DFT results

| Compound | Space group | Case | Method | Result | expt. |
|---|---|---|---|---|---|
| PtPdNi2Si4 | Pm | - | PBE | volume 14 Å³/atom | - |
| hexagonal TiMoCo6 | No. 187 | +2.4% biaxial strain in the (0001) plane | r2SCAN | volume 12 Å³/atom | - |
| In2VPO8 | Amm2 | +3.6% biaxial strain in the (001) plane | r2SCAN | volume 13 Å³/atom | - |
| trigonal SnSi2C3 | No. 156 | - | r2SCAN | calculated Eg^dir 2.719 eV | - |
| Mo3ReS8 | Pmm2 | +1% biaxial strain in the (010) plane | optB88-vdW | density of states within about 0.4 eV of the Fermi energy 0.251 states/eV per atom | - |
| MgZnO2 | Pmma | -1% biaxial strain in the (100) plane | GLLB-SC | calculated band gap 3.7 eV | Mg0.5Zn0.5O (alloy): band gap = 4.5 eV (film) |
| trigonal ordered W0.5Mo0.5S0.5Te1.5 | No. 156 | +2.4% uniaxial strain along [1-100] | rVV10 | average Poisson strain -0.525 % | - |
| rhombohedral Ru4PbSi3 | No. 146 | - | PBEsol | volume 14 Å³/atom | - |
| monoclinic PdNi3Ge2Si2 | No. 6 | - | PBEsol | volume 13 Å³/atom | - |
| trigonal ordered In0.25Ga0.75N | No. 156 | +1% biaxial strain in the (0001) plane | GW (G0W0 from PBE) | calculated band gap 1.2 eV | In0.25Ga0.75N (alloy, P63mc): band gap = 2.55 eV (film, 105 nm, 295 K, optical transmission) |
| monoclinic HfO2 | No. 14 | - | PBE | enthalpy of formation -3.5 eV atom⁻¹ | formation enthalpy = -1140 kJ/mol (monoclinic, 298 K) |
| trigonal Be2PI | No. 156 | on the lattice of Be2AsI | PBE+D3(BJ) | modulus of rigidity (Hill average) 22.41 GPa; isotropic Young's modulus in the Voigt–Reuss–Hill (VRH) scheme 53.07 GPa; elastic tensor component C11 116.5 GPa; elastic tensor component C12 26.55 GPa; elastic tensor component C13 0.60 GPa | - |